At the PBE+D3(BJ) level, P incorporated on the Se sublattice (next to 1 Bi and 2 Sb) in BiSbSe₂Te [No. 10] (6.25% P substitution) shows a cell length a of 7.223 Å, a lattice parameter b of 4.137 Å, a cell length c of 9.891 Å, a ⟨d⟩ from the doped site to its 3 NNs of 2.687 Å and a change in cell volume per atom of -1.049 %.
At the HSE06 level, SnSi₅ [No. 156] shows a calculated band gap of 0.6 eV.
According to revPBE, Ga incorporated on the Ge sublattice (next to 1 Ge and 3 Si) in ordered Ge₀.₇₅Si₀.₂₅ [No. 160] (1 of 21 replaced) (remark: doubtful: it includes the strain energy of another functional's geometry) has a substitutional energy of 0.4 eV.
According to HSE03, Cs2SnI6 [Fm-3m] has a calculated band gap of 0.5 eV.
At the r2SCAN level, copper chromium disulfide (CuCrS₂) [No. 160] shows a maximum atom-resolved spin moment of 2.998 μ_B. In experiments on it, the ordered moment is 2.37 μB (for Cr, by neutron diffraction).
According to PBE, CdSnF6 [R-3] has a cell length a of 5.582 Å and a cell length c of 14.84 Å. In the lab, CdSnF6 (R-3) shows a = 5.37, c = 14.47 Å (diffraction).
According to HSE06, YScAl₂N₄ [No. 10] has a calculated largest energy gap near the Fermi level of 1.784 eV and a calculated occupied-unoccupied gap of 1.784 eV.
According to LDA, AlIn2GaN4 [Pm] has a mixing energy relative to In₃GaN₄ and Al₃GaN₄ in the Pm structure of 73.11 meV per atom.
According to r2SCAN, a (001)-oriented rock-salt lead sulfide surface (14.6 Å thin film) has a calculated band gap of 0.9 eV. In experiments on bulk PbS (Fm-3m), the band gap is 0.4 eV (bulk).
According to PBEsol, Ta2W3Mo [Cmm2] has an E_form of 0.0 eV/atom.
At the PBE level, a (010)-oriented PbSi₂Ge₃ surface [No. 44] (12.2 Å thin film) shows a work function φ of 4.4 eV.
According to PBE+D3(BJ)+SOC, Al₃Ag [No. 221] has an electronic density of states near the Fermi level (within about 0.4 eV) of 0.375 states/eV per atom.